Computed values

* NbW7 in P4/mmm, +3.6% uniaxial strain along [110]: r²SCAN mean atomic volume 16.4 A^3/atom
* Sn2Nb in Fddd: PET-MAD-S 1.6 (machine-learned potential) mean atomic volume 22.4 A^3/atom [observed: volume 22.12 Å³/atom (diffraction)]
* TaNbMn in Imma: GGA-PBEsol mean atomic volume 15.5 A^3/atom
* In7Cu4Co in Cmm2: MACE-MPA-0 (machine-learned potential) mean atomic volume 19.2 A^3/atom
* Mo3W2Nb3 in Immm: HSE mean atomic volume 16.3 A^3/atom
* Au3Ti in Pmmn: vdW-DF-cx mean atomic volume 16.6 A^3/atom
* PbSi4O9 in P-6c2: TM mean atomic volume 12.0 A^3/atom
* D03-ordered triiron aluminide: LDA mean atomic volume 10.8 A^3/atom
* Ir3Si in I4/mcm, +4.5% (001) biaxial strain: GGA-PBEsol mean atomic volume 14.2 A^3/atom
* ordered Cd0.4Hg0.6S0.4Te0.6 in Imm2, under 6 GPa pressure: r²SCAN mean atomic volume 23.4 A^3/atom
* ordered Sn2SiTe0.5Se0.5 in P-6m2: LDA mean atomic volume 23.9 A^3/atom
* SrPbZn2O2S2 in P3m1: rev-vdW-DF2 mean atomic volume 19.4 A^3/atom
* MoFeIr2 in P4/mmm: r²SCAN+SOC mean atomic volume 13.5 A^3/atom
* YbCsS2 in P63/mmc: MACE-MPA-0 (machine-learned potential) mean atomic volume 30.9 A^3/atom
* FeCo2 in I4/mcm: MACE-MPA-0 (machine-learned potential) mean atomic volume 11.8 A^3/atom
* Rb2InGaAs2O in Cm, at 1 GPa: r²SCAN mean atomic volume 25.4 A^3/atom